Calculations on AgSn2InTe4 [No. 10] (-1.5% (100) biaxial strain) with DFT-r2SCAN yield a maximum distance from In to its first-shell neighbors of 3.062 Å and a lattice strain Δd/d0 of the (100) planes of 1.785 %.
Experiment gives LiAlO2 (P41212) a volume of 10.43 Å³/atom (345 K, diffraction). With MACE-MPA-0 (machine-learned potential), we obtain for LiAlO2 [I-42d] an atomic volume of 10.5 Å³ per atom.
With DFT-PBEsol, we obtain for Fe2Ga3 [No. 164] (remark: without LO-TO splitting) a highest Γ-point phonon frequency of 304 cm^-1.
Calculations on Lu6Se5 [No. 12] (-1.6% (001) biaxial strain) with r2SCAN+D3(BJ)-ATM yield an electronic DOS in a window of about ±0.4 eV centered on the Fermi energy of 0.514 states/eV per atom.
With MACE-MPA-0 (machine-learned potential), we obtain for Mg2ZnSnSe4 [No. 25] an atomic volume of 22.8 Å³ per atom.
With DFT-HSE06, we obtain for TiNi7 [P-6m2] a magnetization M of 0.44 μ_B/atom.
Calculations on HfNb3Mo2Ge4 [No. 38] with DFT-PBEsol yield an electronic DOS in a window of about ±0.2 eV centered on the Fermi energy of 0.590 states/eV per atom.
With DFT (LDA), we obtain for Ta3W2Mo [No. 65] (+1% (100) biaxial strain) a calculated E_gap of 0.00 eV.